First-principles data

SCAN+rVV10 predicts that SnTe2 (R-3m) (remark: doubtful: it relaxed to a cell whose proportions differ from the given one's by over 8%) has a volume per atom of 31.2 Å^3/atom.
HSE06 gives Ga4N3Sb (P3m1) a volume per atom of 15.3 Å^3/atom.
r²SCAN+D3(BJ)-ATM gives Hg2Al (Cmmm) a volume per atom of 21.8 Å^3/atom.
PBEsol predicts that AlGa2As3 (I-4m2) has a volume per atom of 22.8 Å^3/atom.
PBEsol predicts that wurtzite MgTe has a volume per atom of 33.4 Å^3/atom. Experimentally, it has a volume of 32.42 Å³/atom (diffraction).
HSE06 gives PtMn3 (Pm-3m) (remark: doubtful) a volume per atom of 16.2 Å^3/atom.
r²SCAN+SOC gives ordered Mg0.5Zn0.5Zr2 (P4/mmm) a volume per atom of 21.9 Å^3/atom.
AM05 gives B3 AlSb (under biaxial strain of -0.75% in the (110) plane) a volume per atom of 29.0 Å^3/atom. In experiments on unstrained AlSb (F-43m), the volume is 28.86 Å³/atom (diffraction).